{"formula": "wurtzite CdTe", "sg": "P63mc", "experimental value": "a = 4.57, c = 7.47 Å", "xc": "r2SCAN", "cell length a [angstrom]": 4.632, "c lattice constant [angstrom]": 7.596}